* (11-20)-oriented ordered Sn0.5Si0.5C surface (space group P63mc, #186), film 8.4 angstroms in thickness: PBE surface energy 1.64 J/m2
* Ba2TiSnO6 (space group Fm-3m), Bi substituting for Sn, 1 in 4: r2SCAN (remark: doubtful) net spin moment of the cell 0.406 μB, largest spin moment on one atom 0.085 μB
* In2GaAlP4 (space group Cm), neutral P vacancy (site 7 of 8), 32-atom cell: PBEsol theoretical gap between filled and empty levels 0.000 eV
* monoclinic Cr3Se4 (space group C2/m), (001) surface, 17.2 Å film: PBEsol work function 4.83 eV
* PbCdTe2 (space group R-3m, #166): MACE-MPA-0 (machine-learned potential) elastic constant C44 18.17 GPa
* ordered Sn0.5Si0.5O2 (space group Pc, #7), neutral O-site vacancy (V_{O}) (site 2 of 4), 24 atoms per supercell: SCAN theoretical widest gap near the Fermi level 2.703 eV, theoretical gap between filled and empty levels 2.703 eV
* Sr8Pt3Au5As8 (space group Amm2, #38): MACE-MPA-0 (machine-learned potential) shear modulus (Hill average) 33.66 GPa, Young's modulus (Hill average) 85.64 GPa, highest zone-centre vibration of the computed cell 192.5 cm⁻¹, energy of mixing from SrPtAs and SrAuAs in the P63/mmc structure -1.736 meV/atom
* Sc3Al2N5 (space group C2/m): PBEsol shortest distance between two atoms 2.078 Å
* (001)-oriented cubic Mo4GaS8 surface, film 9.7 angstroms in thickness: AM05 net magnetic moment 0.00 μB/atom
* NaCl-type GdSb: PBEsol (remark: doubtful) density of states within about 0.2 eV of the Fermi level 0.150 states/eV per atom, spin polarisation near the Fermi level 16.11 %
* GaAlAs2 (space group P3m1), (11-20) surface, 6.0 Å film: PBEsol theoretical band gap 0.82 eV
* rock-salt BaTe (space group Fm-3m, #225): LDA lattice constant a 6.874 Å; vs measured: a = 7 Å (cF8)
* MgZn4O5 (space group R-3m), neutral O vacancy (site 1 of 3), 40-atom cell: HSEsol theoretical widest gap near the Fermi level 1.249 eV, theoretical gap between filled and empty levels 1.249 eV; vs measured: Mg0.2Zn0.8O (wurtzite, P63mc): band gap 3.58 eV (film, 300 K, UV-Vis transmittance and reflectance)
* (0001)-oriented CrSi2-type TaGe2 surface, film 6.7 angstroms in thickness: PBE (remark: doubtful: it includes the strain energy of another functional's geometry) surface energy 1.76 J/m2
* monoclinic AlGaO3 (space group C2/m, #12): revPBE (remark: doubtful: it includes the strain energy of another functional's geometry) formation energy -2.15 eV/atom
* GeO2, slab model of the (100) surface, roughly 11 Å in thickness, outermost O sites occupied by Te: PBE work function 5.38 eV
* PtGe2 (space group Pnnm): PBE lattice constant a 5.830 Å, lattice constant b 6.267 Å, lattice constant c 2.991 Å, density 10.34 g/cm³, mean distance to the nearest neighbour 2.533 Å, shortest distance between two atoms 2.533 Å; vs measured: a = 5.779, b = 6.197, c = 2.914 Å (diffraction, on the paper's own axes)
* HfSnSe4 (space group P2/m, #10): PBE+D3(BJ) theoretical band gap 0.00 eV
* ordered Sc0.5Ga0.25Al0.25N (space group Pm, #6): PBE bulk modulus 150 GPa
* CoCu (space group P2/m), (001) surface, 18.2 Å film: WC net magnetic moment 0.80 μB/atom
* ordered MgS0.25Se0.5Te0.25 (space group Cm, #8), neutral S-on-Te antisite defect (S_{Te}), 32-atom host supercell, chemical potentials taken from the elemental phases: PBEsol formation energy -1.16 eV
* (010)-oriented PtPd2Hg surface (space group C2/m, #12), film 8.7 angstroms in thickness: vdW-DF-C09 (remark: doubtful: it includes the strain energy of another functional's geometry) surface energy 2.03 J/m2
* ThTe2I2 (space group C2/m): PET-MAD-S 1.6+D3(BJ) (machine-learned potential) formation energy -1.36 eV/atom
* MgRuSn4 (space group I4/mcm, #140), neutral interstitial Mg (Mg_{i}), 24 atoms per supercell: r2SCAN (remark: doubtful) density of states within about 0.4 eV of the Fermi level 0.340 states/eV per atom